Simulation summary

| Formula | Space group | Case | measured | Theory | Remark | Result |
|---|---|---|---|---|---|---|
| ScRu | Pm-3m | on the lattice of TiRu | unstrained ScRu (B2, Pm-3m): Young's modulus = 155 GPa | r2SCAN | - | density of states within about 0.2 eV of the Fermi energy 0.608 states/eV per atom; mean carrier speed at the Fermi energy 7.120 10⁵ m/s; G_Hill 83.00 GPa; E_Hill 223.5 GPa; elastic stiffness constant C11 387.8 GPa; elastic stiffness constant C12 169.3 GPa |
| Ta₂ZrC₃ | I4/mmm, tetragonal | - | - | PBEsol | - | density of states within about 0.2 eV of the Fermi energy 0.298 states/eV per atom; G_Hill 212.8 GPa; E_Hill 518.4 GPa; elastic stiffness constant C11 575.9 GPa; elastic stiffness constant C12 221.4 GPa; elastic stiffness constant C13 115.4 GPa |
| TaVN2 | Pmm2 | - | - | PBE+rVV10L | - | density of states within about 0.2 eV of the Fermi energy 0.093 states/eV per atom |
| AlB2-type ScB₂ | - | - | - | PW91 | - | density of states within about 0.2 eV of the Fermi energy 0.312 states/eV per atom; mean carrier speed at the Fermi energy 5.919 10⁵ m/s; direction-averaged Drude plasma frequency 5.497 eV; ab-plane unscreened plasma frequency 5.636 eV; Drude plasma frequency for light polarized along c 5.209 eV; mean ρ0 × λ over crystal directions 10.10 10⁻¹⁶ Ω m² |
| Cs₄ICl₃ | Im-3m, cubic | - | - | LDA | - | K0 21 GPa |
| RhCuAl₂ | P4/mmm, tetragonal | - | - | PET-OMAD-S (machine-learned potential) | without LO-TO splitting | highest phonon wavenumber at q = 0 (without LO–TO splitting) 364 cm^-1 |
| BaZn₂Si₂ | I4/mmm, tetragonal | - | - | PET-OMAD-S (machine-learned potential) | - | elastic stiffness constant C44 59.44 GPa; Hill-averaged Poisson ratio 0.223; polycrystalline longitudinal sound velocity 4.819 km s⁻¹; transverse wave speed cT in a polycrystalline solid 2.876 km s⁻¹; Debye temperature (elastic) 350.3 K |
| Ti2AlC MAX phase | P63/mmc | +3% biaxial strain in the (0001) plane | unstrained Ti2AlC (MAX phase, P63/mmc): band gap = 0 eV (a metal, no gap) | PBE | - | theoretical energy gap 0.00 eV |
| LiBGeO₄ | I-4, tetragonal | - | volume = 9.99 Å³/atom (diffraction) | PET-OMat-S+D3(BJ) (machine-learned potential) | - | V/N 10.1 Å^3/atom |
| NbRuRhGa | P4mm | - | - | PBEsol | - | V/N 14.4 Å^3/atom |
| matlockite-type BaFBr | P4/nmm | - | band gap = 8.3 eV (excitation spectrum threshold) | PBEsol | - | theoretical energy gap 4.66 eV |
| TiTa₂C₃ | P-3m1, trigonal | fixed ZrTa₂C₃ cell | - | PBEsol | - | intrinsic resistivity at 300 K 24.7 μΩ-cm |
| YGaN₂ | P-4m2, tetragonal | 7.5 GPa | - | rSCAN | - | V/N 14.0 Å^3/atom |
| rock salt BaTe | - | +1.5% strain applied along the [001] axis | - | PBE+D3(BJ) | - | strain energy Es 2.132 meV atom⁻¹; applied uniaxial stress (σ > 0 for tension) 1.051 GPa |
| TaW₂Mo | Pmmm, orthorhombic | - | - | PBE | - | lowest optical phonon frequency at Γ (imaginary shown as negative) 138.9 cm^-1 |
| TaNb | Pm-3m, cubic | - | - | r2SCAN | - | density of states within about 0.2 eV of the Fermi energy 1.409 states/eV per atom; mean carrier speed at the Fermi energy 5.561 10⁵ m/s; G_Hill 49.40 GPa; E_Hill 136.3 GPa; elastic stiffness constant C11 264.6 GPa; elastic stiffness constant C12 151.2 GPa |
| face-centered cubic Pd | - | 6 GPa | Pd (Fm-3m) at ambient pressure: volume = 14.71 Å³/atom (diffraction) | PBEsol | - | V/N 14.2 Å^3/atom |
| HfO₂ | P3₂21, trigonal | - | HfO2 (P21/c): volume = 11.53 Å³/atom (diffraction) | PBEsol | doubtful | V/N 24.3 Å^3/atom |
| hcp Os | - | - | - | WC | doubtful | mean carrier speed at the Fermi energy 8.032 10⁵ m/s |
| CrB-type NbB | Cmcm | - | - | PBEsol | - | lowest optical phonon frequency at Γ (imaginary shown as negative) 227.3 cm^-1; e-ph coupling constant 0.231; mean free path of electrons at room temperature 17.04 nm |
| LiYSe₂ | R-3m, rhombohedral | - | - | GW (G0W0 from PBE) | - | theoretical energy gap 2.52 eV |
| ScCuS2 | P3m1 | - | band gap = 1.8 eV (optical absorption) | HSE06 | - | theoretical energy gap 1.84 eV |
| wurtzite AlN | - | (0001) plane strained biaxially by +1%, remaining dimensions unchanged | unstrained AlN (2H, P63mc): band gap = 6.2 eV (300 K) | GW (G0W0 from PBE) | - | theoretical energy gap 5.52 eV |
| rock-salt CaTe | Fm-3m | - | - | PBEsol | - | G_Hill 25.62 GPa; E_Hill 63.52 GPa; elastic stiffness constant C11 94.57 GPa; elastic stiffness constant C12 13.74 GPa; elastic stiffness constant C44 18.72 GPa |